Computed values

Calculations on YMnCo [#109] with r2SCAN yield a formation energy of 0.1 eV/atom.
Calculations on BaAl2As2 [#194] with r2SCAN+rVV10 yield a formation energy of -0.8 eV/atom.
With r2SCAN, we obtain for TlPdF3 [#221] a formation energy of -1.6 eV/atom.
Calculations on GaI2Br [#14] with HSE06 yield a calculated Eg^dir of 3.43 eV.
Calculations on CsLuSiS4 [#4] with HSEsol yield a calculated Eg^dir of 4.01 eV, a crystallographic density Dx of 4.28 g cm⁻³ and an energy above the convex hull of competing phases of -32 meV/atom.
With r2SCAN, we obtain for antiperovskite Ni3CdN a K0 of 203 GPa.
Calculations on ScNiZn [#62] with PBE yield a shear modulus G of 32 GPa and a Young's modulus of 86 GPa.
Calculations on Na2Be2GeSe [#25] with HSE06 yield a calculated energy band gap of 0.0 eV.
With r2SCAN, we obtain for CsNiCl3-type CsCdBr3 a mean atomic volume of 35 Å³/atom. Experiment gives CsCdBr3 (P63mc) a volume of 34.87 Å³/atom (293 K, diffraction).
With r2SCAN, we obtain for CmF4 [#74] a shear modulus G of 16 GPa and a Young's modulus of 44 GPa.
With r2SCAN, we obtain for Li4SnS4 [#15] a mean atomic volume of 19 Å³/atom.
Calculations on AlCrO3 [R32] with r2SCAN+rVV10 yield a largest local moment of 2.34 Bohr magnetons, a magnetization of 0.00 T and a lowest energy among non-FM spin configurations, referenced to FM of -50 meV per magnetic atom.
With r2SCAN, we obtain for Nb2C3 [#166] a formation energy of -0.1 eV/atom.
With r2SCAN, we obtain for Rb2KAu2Cl [#164] a mean atomic volume of 32 Å³/atom.
With a learned potential, on a structure that the potential relaxed and DFT didn't, we obtain for TlMnSe2 [#194] a volume of the MLFF-optimized structure without DFT optimization of 22.94 Å³/atom, a MLIP formation energy (MLIP-relaxed structure, no DFT relaxation) of -0.610 eV/atom and an energy relative to competing phases from a machine-learning potential, on a geometry optimized with the potential but not with DFT of 31 meV/atom.
With r2SCAN, we obtain for Rb2UF6 [#63] a formation energy of -3.6 eV/atom.
Calculations on Ag3ReO5 [#148] with r2SCAN yield a mean atomic volume of 17 Å³/atom.
Calculations on ReOs4Al3 [Im-3m] with r2SCAN yield a crystallographic density Dx of 15.46 g cm⁻³, a cohesive energy of 6.66 eV/atom and a Fermi-level density of states of 0.365 per eV per atom.
Calculations on Mn4AsBr5 [C2] with r2SCAN+U+rVV10 yield a crystallographic density Dx of 3.92 g cm⁻³ and an energy above the convex hull of competing phases of 40 meV/atom.
Calculations on Na2ReO4Cl [#81] with r2SCAN yield a crystallographic density Dx of 3.12 g cm⁻³, an energy above the convex hull of competing phases of 140 meV/atom and a cohesive energy of 4.67 eV/atom.
With r2SCAN+D3, we obtain for MgF2·5H2O [#2] a magnetic moment of 0.0 μ_B/atom.
Calculations on CdMnOF2 [#9] with r2SCAN+U yield a calculated Eg^dir of 1.05 eV.
Calculations on LiMgF3 [#12] with r2SCAN0 yield a mean atomic volume of 10 Å³/atom.
With r2SCAN+rVV10, we obtain for Cs2OsO4Cl2 [#160] a magnetic moment of 0.0 μ_B/atom.
Calculations on Lu3O4Cl [Cmcm] with r2SCAN yield a magnetic moment of 0.0 μ_B/atom.
Calculations on CaCoO2 [#166] with r2SCAN+U yield a calculated Eg^dir of 3.17 eV.
Calculations on Fe2SiP [#31] with r2SCAN yield a formation energy of -0.3 eV/atom.
Calculations on K2Tl2Bi [#64] with PBE yield a formation energy of -0.2 eV/atom.
Calculations on AgMnF3 [#140] (start: r²SCAN) with G₀W₀@r2SCAN yield a G₀W₀(r²SCAN) bandgap of 2.98 eV, a minimum spin-conserving direct band gap (r2SCAN+G0W0) of 3.04 eV, an exchange splitting of the conduction band minimum from G0W0 on top of r2SCAN of 0.00 eV and an energy separation between the spin-up and spin-down valence band maxima in single-shot GW starting from r2SCAN of 0.00 eV.
With r2SCAN, we obtain for HfRu2Si2 [I4/mmm] a mean atomic volume of 15 Å³/atom.
Calculations on YNbSe2Br5 [F222] with r2SCAN+D4 yield a crystallographic density Dx of 4.31 g cm⁻³ and an energy above the convex hull of competing phases of 33 meV/atom.
Calculations on Fe4Ga [R-3m] with r2SCAN yield a magnetic moment of 2.0 μ_B/atom.